ThAlSi₂ in #164 by PBEsol → bulk resistivity at room temperature 23.1 uOhm cm
Zr₆TcAs₂ in #189 by PBEsol → density 7.60 g cm⁻³, electronic density of states at the Fermi level N(E_F) 0.96 per eV per atom
LaNbO4 in I41/a by PBE0 → calculated minimum direct band gap 6.70 eV, density 5.80 g cm⁻³ [measured: LaNbO4 (monoclinic fergusonite, C2/c): band gap 4.35 eV (powder, UV-vis diffuse reflectance); LaNbO4 (monoclinic, C2/c): density 5.906 g/cm³ (powder, X-ray density, XRD unit cell)]
CsH3 in P4/mmm by HSE06 → volume per atom 19.3 Å³ per atom